Calculated properties

Within r2SCAN meta-GGA, α-tungsten monoboride is found to have a mean atomic volume of 10.3 Å³ per atom. In the lab, it shows a volume of 10.27 Å³/atom (diffraction).
tungsten tetraboride (P63/mmc) was studied in r2SCAN meta-GGA, where its lattice constant a equals 2.951 angstrom and its unit-cell parameter c equals 10.953 angstrom.
dinickel boride (I4/mcm) was studied in r2SCAN+D4, where its formation energy equals -0.31 eV atom⁻¹. In the lab, it shows a formation enthalpy of -63.8 kJ/mol (tetragonal, 298 K).
Within optB88-vdW, AlN (F-43m) is found to have a formation energy of -1.65 eV atom⁻¹. Experimentally, AlN (P63mc) has a formation enthalpy of -76.47 kcal/mol (single crystal, 298.15 K, direct nitridation calorimetry).